First-principles data

As₂In₃P (space group Imm2); SevenNet-0 (machine-learned potential) (remark: without LO-TO splitting); top zone-centre optical mode: 287 cm-1
barium calcium tungstate (space group I4/m), +1.2% biaxial strain in the (110) plane; DFT (PBE) (remark: doubtful); hole effective mass (harmonic mean over directions): 5.804 m_e
rock-salt ZnS (space group Fm-3m); DFT (PBEsol); relative energy vs. the P63mc polymorph: 269.0 meV atom⁻¹
B1-molybdenum mononitride; rev-vdW-DF2; density of states within about 0.2 eV of the Fermi energy: 0.858 states/eV per atom; average Fermi velocity: 5.912 10⁵ m/s
ordered Mg₀.₅Zn₀.₅O (space group R3m), +3% biaxial strain in the (0001) plane; DFT (PBE); cell parameter a: 3.369 Å; unit-cell parameter c: 15.59 Å; density: 3.957 g/cc; mean distance to the closest neighbouring atom: 2.005 Å; smallest first-neighbour distance of zinc: 2.008 Å; distance from zinc to the furthest atom in its first coordination sphere: 2.044 Å
Cd2SeTe (space group P3m1), +1.5% biaxial strain in the (0001) plane; bond-order (force field); V/N: 31 Å^3/atom
InN₃Sc₂ (space group P3̄m1), +3% biaxial strain in the (0001) plane; DFT (LDA); strain along the (0001) plane normal: -1.661 %
HfSTe (space group P6̄m2); PBE+D3(BJ); density of states within about 0.2 eV of the Fermi energy: 0.503 states/eV per atom
CrCuS₄Ti (space group Imma); DFT (LDA); calculated band-gap energy: 0.0 eV
3R-tantalum disulfide (space group R3m); PET-OMAD-S (machine-learned potential) (remark: doubtful: it includes the strain energy of another functional's geometry); energy relative to the 2H phase: 4.17 meV atom⁻¹
Al₂Ga₃InSb₆ (space group Cm); DFT (r2SCAN); calculated band-gap energy: 0.5 eV
ZnGeN2 (space group R-3m); DFT (PBE); Debye temperature (elastic): 534.4 K
CdSeTeZn (space group P3m1), +3% biaxial strain in the (10-10) plane; DFT (PBE); unit-cell parameter c: 7.365 Å; density: 5.236 g/cc; mean distance to the closest neighbouring atom: 2.606 Å; smallest first-neighbour distance of tellurium: 2.676 Å; distance from tellurium to the furthest atom in its first coordination sphere: 2.909 Å; strain along the (101̄0) plane normal: -2.435 %
CdMnO₂ (space group C2/m), +0.8% uniaxial strain along [100]; DFT (PBE); V/N: 12 Å^3/atom
GaInSSe (space group P3m1), +3.6% biaxial strain in the (0001) plane; PBE+D3(BJ); cell parameter a: 3.948 Å; unit-cell parameter c: 15.62 Å; density: 4.656 g/cc; mean distance to the closest neighbouring atom: 2.542 Å; smallest first-neighbour distance of indium: 2.549 Å; distance from indium to the furthest atom in its first coordination sphere: 2.638 Å
anatase-type SnO2 (space group I41/amd), -4.5% biaxial strain in the (100) plane; DFT (PBEsol) (remark: without LO-TO splitting); top zone-centre optical mode: 875 cm-1 [experiment: unstrained SnO2 (rutile, P42/mnm): highest zone-centre phonon = 776 cm⁻¹ (single crystal, B2g, Raman)]
CoMo₂Ru (space group P4/mmm); DFT (PBEsol); calculated band-gap energy: 0.0 eV
ordered W₀.₃₇₅Mo₀.₆₂₅N (space group P3̄m1); PET-OMAD-S (machine-learned potential) (remark: doubtful: the cells may differ in a second way, such as a distortion that only some of them made, so their differences needn't come from the stated change; without LO-TO splitting); top zone-centre optical mode: 628 cm-1
BAs (space group P63/mmc); r²SCAN+rVV10; softest optical mode frequency at q = 0 (negative if unstable): 27.63 cm-1
platinum manganese (space group P4/mmm); PBE+rVV10L; V/N: 14 Å^3/atom [experiment: volume = 14.66 Å³/atom (diffraction)]
Co₃Mn (space group Pm3̄m), on the lattice of IrCo3; PET-OMat-S (machine-learned potential); softest optical mode frequency at q = 0 (negative if unstable): 158.5 cm-1
PbSSeZn (space group P4/mmm); PET-OMat-S (machine-learned potential); softest optical mode frequency at q = 0 (negative if unstable): -151.4 cm-1
ZrO2 (space group P42/nmc), -2.25% uniaxial strain along [110]; DFT (PBEsol) (remark: without LO-TO splitting); top zone-centre optical mode: 657 cm-1 [experiment: unstrained ZrO2 (tetragonal, P42/nmc): highest zone-centre phonon = 648 cm⁻¹ (powder, Raman spectroscopy)]
KLaTi2O6 (space group Amm2); SevenNet-0 (machine-learned potential); formation energy: -3.1 eV atom⁻¹
Ge₂O₅Sc₂ (space group P3̄m1); DFT (LDA); formation energy: -2.4 eV atom⁻¹
BrHgPSr (space group Pmm2); MACE-MPA-0+D3(BJ) (machine-learned potential); V/N: 31 Å^3/atom
ordered In₀.₅Ga₁.₅O₃ (space group Cm), -3% uniaxial strain along [100]; DFT (PBE); E_strained − E_unstrained: 4.311 meV atom⁻¹; applied uniaxial stress (σ > 0 for tension): -3.650 GPa
HfMoNa₂O₆ (space group R3), +1.5% uniaxial strain along [1-100], other dimensions held; DFT (PBE); calculated band-gap energy: 1.7 eV
BiRuFe2O6 (space group R3); DFT (LDA); magnetic moment per atom: 0.1 μ_B/atom
C₂SiW (space group Pm); PET-MAD-S 1.6 (machine-learned potential); V/N: 12 Å^3/atom
BSb (space group F-43m); PBE+D3(BJ); average ε_∞: 11.24
ordered Zr₀.₅Ti₀.₅Si₂ (space group Amm2), +1% uniaxial strain along [010]; DFT (PBEsol); DOS at E_F: 0.212 states/eV per atom; applied uniaxial stress (σ > 0 for tension): 2.102 GPa